DFT results

Task: estimate the B3LYP result for Sn2NiF6 (tin nickel fluoride) (space group P-3) (magnetic moments reversed on every other (10-10) plane).
Answer: magnetic moment 0.00 μB per atom

Task: estimate the PBEsol+SOC result for HfZr2VS8 (hafnium zirconium vanadium sulfide) (space group C222).
Answer: magnetic moment 0.08 μB per atom

Task: estimate the BEEF-vdW result for the Rh-Co compound Rh2Co (space group C2/m).
Answer: magnetic moment 0.95 μB per atom

Q: What does GGA-PBEsol give for ReFe2Si3 (rhenium iron silicide) (space group Cmmm) (at the lattice parameters of MnFe2Si3)?
A: The magnetic moment is 0.42 μB per atom.

Task: estimate the v2-sregTM result for the Ti-Mn-Co compound TiMnCo6 (space group P4/mmm) ((001) plane strained biaxially by +0.5%).
Answer: magnetic moment 0.76 μB per atom

Q: What does DFT-LDA give for the Ni-Cu-Pt-Al compound Ni2Cu3Pt3Al2 (space group Pm) (at the lattice parameters of Ni2Cu3Ag3Al2)?
A: The magnetic moment is 0.08 μB per atom.

Q: What does GGA-PBEsol give for MnFePdNi (space group Pmmm) (at 3 GPa)?
A: The magnetic moment is 0.00 μB per atom.

Task: estimate the optB86b-vdW result for the Co-Ni-Cu compound Co5NiCu4 (space group P3m1).
Answer: magnetic moment 0.81 μB per atom

Q: What does r²SCAN-L give for Rh2O3(II)-type Fe2O3 (space group Pbcn)?
A: The magnetic moment is 1.92 μB per atom.
Experimentally, Fe2O3 (γ, spinel with vacant octahedral sites, Fd-3m) has a saturation moment per atom of 0.495 μB (per Fe8/3O4 formula unit).

Task: estimate the v2-sregTM result for Mn3AlTe6 (space group Pm) (at 1.5 GPa).
Answer: magnetic moment 0.97 μB per atom

Task: estimate the GGA-PBEsol result for Cr2Te3 (chromium telluride) (space group R-3) (at the lattice parameters of Ti2Te3).
Answer: magnetic moment 1.21 μB per atom
In the lab, unstrained Cr2Te3 (P-31c) shows a net moment of 0.8 μB/atom (from magnetisation measurements).

Q: What does r²SCAN give for Ni3In (space group P63/mmc) (-2.4% uniaxial strain along [0001])?
A: The magnetic moment is 0.20 μB per atom.

Q: What does r²SCAN give for CaMnAs (calcium manganese arsenide) (space group P4/nmm) (P = 4.5 GPa)?
A: The magnetic moment is 1.32 μB per atom.

Task: estimate the PBEsol+SOC result for AlB2-type B2Pu (+1% uniaxial deformation along [0001]) (remark: not the ground state).
Answer: magnetic moment 1.03 μB per atom

Q: What does GGA-PBEsol give for CrCoPt6 (space group P4mm) (+2% biaxial strain in the (001) plane, other dimensions held)?
A: The magnetic moment is 0.00 μB per atom.

Task: estimate the r²SCAN result for the Fe-Pt-Co-Ni compound Fe5PtCoNi3 (space group P4mm) ((001) plane strained biaxially by +0.8%).
Answer: magnetic moment 1.93 μB per atom

Task: estimate the r²SCAN result for the Np-Pt-Tl compound Np2Pt2Tl (space group P4/mbm) (remark: not the ground state).
Answer: magnetic moment 1.53 μB per atom

Task: estimate the PBEsol+SOC result for the Co-Au compound Co7Au (space group Fm-3m) (at the lattice parameters of Co7Cu).
Answer: magnetic moment 1.38 μB per atom

Task: estimate the r²SCAN result for Sc3Ag3VS8 (scandium silver vanadium sulfide) (space group R-3m) (at the lattice parameters of Sc3Ag3VSe8).
Answer: magnetic moment 0.07 μB per atom

Q: What does GGA-PBEsol give for CaMn2O3 (calcium manganese oxide) (space group Cmmm) (at the lattice parameters of CaCu2O3)?
A: The magnetic moment is 1.10 μB per atom.

Q: What does rMS-RPBEl give for the Re-Ni-Sn compound ReNiSn (space group F-43m)?
A: The magnetic moment is 0.83 μB per atom.

Q: What does HSE give for CdMoF6 (space group R-3) (-1.6% biaxial strain in the (0001) plane) (remark: doubtful: it relaxed to a cell whose proportions differ from the given one's by over 8%)?
A: The magnetic moment is 0.25 μB per atom.

Task: estimate the HSE result for B2 CoFe (+1.6% uniaxial deformation along [001]).
Answer: magnetic moment 2.47 μB per atom
In the lab, unstrained CoFe (CsCl type (B2), Pm-3m) shows a saturation moment per atom of 2.35 μB (atomically ordered).

Task: estimate the HSE result for MgLa2VO6 (magnesium lanthanum vanadium oxide) (space group R-3).
Answer: magnetic moment 0.10 μB per atom

Task: estimate the r²SCAN result for UPdAs2 (uranium palladium arsenide) (space group P4/nmm).
Answer: magnetic moment 0.38 μB per atom

Q: What does r²SCAN give for the Pd-Fe-Ni compound Pd4FeNi4 (space group I4/mmm)?
A: The magnetic moment is 0.85 μB per atom.

Q: What does GGA-PBEsol give for Sc3FeS6 (scandium iron sulfide) (space group R-3) (ferromagnetic)?
A: The magnetic moment is 0.10 μB per atom.

Task: estimate the HSEsol result for Pr2O2Te (space group P-3m1).
Answer: magnetic moment 0.80 μB per atom

Task: estimate the PBEsol+SOC result for EuCo4P3 (europium cobalt phosphide) (space group P4/mmm) ((001) plane strained biaxially by +2%).
Answer: magnetic moment 0.86 μB per atom

Q: What does HSE give for MoPF6 (space group R-3)?
A: The magnetic moment is 0.38 μB per atom.

Task: estimate the DFT-LDA result for Fe3Al2Si (space group P-3m1) (+2% biaxial strain in the (0001) plane).
Answer: magnetic moment 0.17 μB per atom

Task: estimate the GGA-PBEsol result for FrMnAs (francium manganese arsenide) (space group P4/nmm).
Answer: magnetic moment 0.00 μB per atom